Simulation summary

According to r2SCAN, La2Ru2Zn3 (space group #12) has a mean interband ε2 from 800 to 2500 nm of 37. At the r2SCAN level, Sr2YCu4O8 (space group #65) shows a states at the Fermi level of 0.17 per eV per atom. According to r2SCAN, platinum digermanide (PtGe2) (space group #14) has a mean Bader basin volume (Pt) of 21.4 Å³ and a mean Bader basin volume (Ge) of 16.8 Å³. According to r2SCAN, Ca2IrZn3 (space group #194) has a unscreened plasma energy of free electrons of 4.22 eV, a least unscreened plasma energy over polarisations of 4.05 eV, a lowest plasmon of 5.06 eV, a plasmonic quality −ε1/ε2 at 633 nm of 0.59, a sunlight absorbed by an opaque piece of 38 % and a daylight through a 10 nm film of 34 %. According to HSE06, K3NdHo2Te6 (space group #12) (remark: 4f levels left out) has a calculated least direct gap of 2.55 eV, a calculated band gap with spin-orbit coupling of 1.60 eV and a calculated least direct gap with spin-orbit coupling of 2.42 eV. At the r2SCAN level, HfRuPtZn (space group F-43m) shows a permittivity at 633 nm (ε1) of -1.2 and a permittivity at 633 nm (ε2) of 15. At the r2SCAN level, Zr3Pd3ZnIn2 (space group #38) shows a states at the Fermi level of 0.36 per eV per atom. According to r2SCAN, La2YMgC (space group #123) has a permittivity at 633 nm (ε1) of 0.53 and a permittivity at 633 nm (ε2) of 17. According to r2SCAN, Ba3PaTi2O9 (space group #164) has a mean Bader basin volume (Ba) of 21.8 Å³, a mean Bader basin volume (Pa) of 14.9 Å³, a mean Bader basin volume (Ti) of 7.4 Å³ and a mean Bader basin volume (O) of 13.1 Å³. At the r2SCAN level, Ba2Mg4InGa3 (space group #115) shows a quadrupole coupling size (In) of 252 MHz and a highest NQR line (In) of 41.9 MHz. According to r2SCAN, LaZn2Ga2 (space group #139) has a permittivity at 633 nm (ε1) of 3.7 and a permittivity at 633 nm (ε2) of 23. According to HSE06, ordered Hf0.75Ti0.25Te2 (space group #166) has a calculated band gap with spin-orbit coupling of 0.00 eV. According to r2SCAN, NbCoRuZn (space group #216) has a wavelength (dip in reflectance) of 520 nm and a reflectance (dip in reflectance) of 52 %. According to r2SCAN, BiCoS2 (space group R-3m) has a resistivity times mean free path along worst axis of 380 ×10⁻¹⁶ Ω m². According to r2SCAN, Nb3N (space group #62) has a states at the Fermi level of 0.30 per eV per atom. According to r2SCAN+rVV10, Cs2KCa2Cl7 (space group #139) has a mean Bader charge (Cs) of 0.87 e, a mean Bader charge (K) of 0.91 e, a mean Bader charge (Ca) of 1.58 e and a mean Bader charge (Cl) of -0.83 e. At the r2SCAN level, ScHf2Ru3 (space group P-3m1) shows a resistivity times mean free path along worst axis of 15.3 ×10⁻¹⁶ Ω m². At the r2SCAN level, Sr2Cu3Si2 (space group C2/m) shows a states at the Fermi level of 0.42 per eV per atom. At the r2SCAN level, Sr2CuF8 (space group #12) shows a mean Bader charge (Sr) of 1.75 e, a mean Bader charge (Cu) of 1.69 e and a mean Bader charge (F) of -0.65 e. At the r2SCAN level, YPt6Zn (space group #123) shows a formation energy of -0.71 eV per atom. According to r2SCAN+rVV10, TlBCl4 (space group P-421c) has a formation energy of -1.21 eV per atom. According to r2SCAN, TaFe4Cu (space group F-43m) has a mean Bader basin volume (Ta) of 14.6 Å³, a mean Bader basin volume (Fe) of 11.9 Å³ and a mean Bader basin volume (Cu) of 12.8 Å³. At the r2SCAN+U level, K3PbMn2F9 (space group #164) shows a hole mass (in the ab plane) of 5.0 m_e and a hole mass (along c) of 23 m_e. At the r2SCAN level, platinum monogermanide (PtGe) (space group #194) shows a volume of 17.1 Å³ per atom. In the lab, PtGe (Pnma) shows a volume of 16.08 Å³/atom (diffraction).